Crystal, Symmetry, System, Functional, Remark, Result, observed
AuMg5, P-62m, -, DFT (PBEsol), -, lowest optical phonon at the zone centre (negative if imaginary) 79.46 cm⁻¹, -
MgTaPt6, Cmmm, -, PET-MAD-S 1.6 (machine-learned potential), -, transverse speed of sound in a polycrystal 2.220 km/s; elastic Debye temperature 295.9 K, -
WTi2SiC4, P3m1, -, hybrid DFT (HSE06), -, volume 12 Å³ per atom, -
Al6P2AsSb3, P3m1, +1.5% (11-20) biaxial strain, DFT (r2SCAN), -, lattice constant a 4.167 Å; lattice constant c 20.78 Å; density 3.570 g/cm³; mean distance to the nearest neighbour 2.506 Å; shortest distance from As to its first shell of neighbours 2.498 Å; longest distance from As to its first shell of neighbours 2.533 Å, -
BeZnS2, P3m1, -, MACE-MPA-0 (machine-learned potential), -, lowest optical phonon at the zone centre (negative if imaginary) 116.9 cm⁻¹, -
Ta2WGeSi5, C2, -, DFT-LDA, -, density of states within about 0.2 eV of the Fermi level 0.245 states/eV per atom, -
SnSi5C6, Pmm2, -, HISS, -, bulk modulus 227 GPa, -
NaAuI2, P6_3/mmc, -, HSE06+BSE, -, binding energy of the lowest direct exciton 0.732 eV; refractive index at 589 nm with excitons 2.170, -
MgVO3, Cmcm, -, PBEsol+DMFT, -, largest lasting moment of a d shell in the paramagnet 1.010 μB; largest instantaneous moment of a d shell 1.585 μB, -
BeAl2SiN4, I-42m, -, hybrid DFT (HSE06), -, calculated smallest direct gap 4.712 eV, -
TaCu2Zn3, P4/mmm, -, DFT (r2SCAN), -, "resistivity times mean free path, ρλ (along c) 14.21 10⁻¹⁶ Ω m²", -
Sr2In2Si2PN5, P1, -, HLE17, -, calculated smallest direct gap 2.000 eV, -
zinc silicon nitride, R3m, under 10 GPa pressure, PET-OMAD-S+D3(BJ) (machine-learned potential), -, volume 10 Å³ per atom, -
AuCuCoSn, P3m1, -, PET-OMat-S (machine-learned potential), -, lowest optical phonon at the zone centre (negative if imaginary) 98.08 cm⁻¹, -
CdPtSn2O6, Cmmm, -, DFT (r2SCAN), -, lattice constant a 7.491 Å; lattice constant b 10.35 Å; lattice constant c 3.247 Å; density 8.454 g/cm³; mean distance to the nearest neighbour 2.066 Å; shortest distance from O to its first shell of neighbours 2.003 Å, -
LaYCu2In6, Amm2, -, r²SCAN+SOC, -, density of states within about 0.4 eV of the Fermi level 0.284 states/eV per atom, -
Mg2HfTiN4, P2/m, -, DFT (PBEsol), -, energy of formation -1.5 eV per atom, -
NiCu, Pm-3m, -, HISS, -, volume 12 Å³ per atom, -
SrCuH3, Cmc2_1, -, hybrid DFT (HSE06), -, calculated band gap 2.1 eV, -
Tl2SbBi, I-42d, -, PET-MAD-S 1.6 (machine-learned potential), "metallic, and in good metals electrons carry most of the heat; the lattice part leaves out scattering by electrons, so may be too high", lowest optical phonon at the zone centre (negative if imaginary) 14.22 cm⁻¹; mean lattice thermal conductivity at 300 K 0.785 W/(m K); lattice thermal conductivity across the c axis at 300 K 0.824 W/(m K); lattice thermal conductivity along the c axis at 300 K 0.707 W/(m K); mean lattice thermal conductivity at 300 K with a single isotope of each element 0.785 W/(m K), -
cubic BAs, F-43m, -, vdW-DF3-opt2, -, volume 14 Å³ per atom, volume = 13.63 Å³/atom (diffraction)
Hf3TiRh4Bi4, P-43m, -, PET-OMat-S (machine-learned potential), -, volume 22 Å³ per atom, -
RbLiZnO2, P3m1, -, DFT (r2SCAN), -, volume 13 Å³ per atom, -
RuB2, Pmmn, +2.25% shear strain between [001] and [100], hybrid DFT (HSE06), without LO-TO splitting, top optical phonon 855 cm⁻¹, -